{"compound": "Ba2SnTiO6", "space_group": "P4/mmm", "system": "at 4 GPa", "method": "r2SCAN", "relative volume variation [%]": -2.222}
{"compound": "Sn₅S₃Se₇", "space_group": "Cm", "method": "rev-vdW-DF2", "calculated energy band gap [eV]": 0.39}
{"compound": "Al₂BAs₃", "space_group": "P3m1", "system": "constrained to the Ga₂BAs₃ lattice", "method": "CHGNet 0.3.0 (machine-learned potential)", "G_Hill [GPa]": 9.62, "Hill-averaged Young's modulus [GPa]": 27.56, "elastic tensor component C11 [GPa]": 74.51, "elastic tensor component C12 [GPa]": 62.71, "elastic tensor component C13 [GPa]": 57.61, "elastic tensor component C33 [GPa]": 111.0}
{"compound": "CaAg4As2", "space_group": "R-3m", "method": "PBE", "V/N [Å^3/atom]": 20.3}
{"compound": "α-MnTe", "space_group": "P63/mmc", "system": "-2% biaxial strain in the (0001) plane", "method": "PET-OMat-S (machine-learned potential)", "remark": "doubtful: it relaxed to a cell whose proportions differ from the given one's by over 8%", "energy relative to the unstrained structure [meV atom⁻¹]": 2.836, "average in-plane stress (tensile positive) [GPa]": -0.677}
{"compound": "Nb₂Hf₂ZrN₅", "space_group": "Imm2", "system": "constrained to the ZrRu₂Nb₂N₅ lattice", "method": "PBEsol", "calculated energy band gap [eV]": 0.00}
{"compound": "InGaSe2", "space_group": "P3m1", "system": "+1.5% biaxial strain in the (0001) plane", "method": "r2SCAN+D3(BJ)", "calculated smallest valence-to-conduction band gap at the same k-point [eV]": 0.656}
{"compound": "Cr₄MgTe₈", "space_group": "R-3m", "method": "MACE-MPA-0 (machine-learned potential)", "frequency of the lowest Γ-point optical mode (negative values denote imaginary frequencies) [cm-1]": 46.55}
{"compound": "WSSe", "system": "two-dimensional (2D) nanosheet, isotropic in-plane strain of -1.6%", "method": "HSE06@PBE", "remark": "doubtful", "electron affinity χ [eV]": 3.64}
{"compound": "TiBiFe2O6", "space_group": "R3", "method": "MACE-MPA-0 (machine-learned potential)", "G_Hill [GPa]": 32.43, "Hill-averaged Young's modulus [GPa]": 89.45, "elastic tensor component C11 [GPa]": 200.9, "elastic tensor component C12 [GPa]": 104.9, "elastic tensor component C13 [GPa]": 88.01, "elastic tensor component C33 [GPa]": 160.1}
{"compound": "B2 AgF", "lab value": "AgF (Fm-3m): volume = 14.89 Å³/atom (diffraction)", "method": "PBE", "V/N [Å^3/atom]": 14.0}
{"compound": "WAsBr", "space_group": "P-6m2", "method": "LDA", "remark": "doubtful: it includes the strain energy of another functional's geometry", "enthalpy of formation [eV per atom]": 0.07}
{"compound": "Zn3InAlO6", "space_group": "R3m", "method": "LDA", "m_e* [m_e]": 0.17}
{"compound": "NbGaC₂", "space_group": "P6₃mc", "system": "ε_biax = +1.5% in the (11-20) plane", "method": "HSE06@PBE", "calculated smallest valence-to-conduction band gap at the same k-point [eV]": 1.454}
{"compound": "InLiO₂", "space_group": "I4₁/amd", "system": "under uniaxial strain of -2% in the [001] direction", "lab value": "unstrained InLiO2 (tetragonal, α-LiFeO2 type, I41/amd): a = 4.316, c = 9.347 Å (X-ray diffraction)", "method": "PBEsol", "cell length a [Å]": 4.353, "unit-cell parameter c [Å]": 9.099, "ρ [g/cm^3]": 5.923, "⟨d_NN⟩ [Å]": 2.167, "shortest bond length from O to its first coordination sphere [Å]": 2.164, "maximum first-shell O–neighbour separation r_max [Å]": 2.179}
{"compound": "rock-salt ScN", "space_group": "Fm-3m", "lab value": "volume = 10.94 Å³/atom (diffraction)", "method": "MS2", "V/N [Å^3/atom]": 11.4}
{"compound": "CoGa2O4", "space_group": "Fd-3m", "method": "PBEsol", "remark": "doubtful", "m_e* [m_e]": 1.96}
{"compound": "ZrPbSi2O8", "space_group": "Pmmm", "method": "PBE", "ρ [g/cm^3]": 5.989, "⟨d_NN⟩ [Å]": 1.913, "cell length a [Å]": 3.017, "b-axis lattice constant [Å]": 6.587, "unit-cell parameter c [Å]": 6.734, "average Zr-site bond length (6 nearest neighbors) [Å]": 2.048}
{"compound": "AlGa₃P₄", "space_group": "Amm2", "system": "ε_biax = -2% in the (001) plane", "method": "PBEsol+D3", "m_e* [m_e]": 0.39}
{"compound": "LaLuSc2O6", "space_group": "P-3m1", "method": "PBEsol", "m_e* [m_e]": 0.93}
{"compound": "PtTeSe", "space_group": "P3m1", "method": "SCAN", "N(E) within ~0.2 eV of E_F [states/eV per atom]": 0.286, "mean carrier speed at the Fermi energy [10⁵ m/s]": 5.375}
{"compound": "NbRb₃O₈", "space_group": "I-42m", "method": "PBE", "remark": "doubtful", "hole effective mass (harmonic mean over directions) [m_e]": 4.581}
{"compound": "CuRu₂Co", "space_group": "P-6m2", "method": "PET-OMat-S (machine-learned potential)", "V/N [Å^3/atom]": 12.7}
{"compound": "rock-salt VH", "space_group": "Fm-3m", "method": "r2SCAN", "N(E) within ~0.2 eV of E_F [states/eV per atom]": 0.775, "mean carrier speed at the Fermi energy [10⁵ m/s]": 2.806}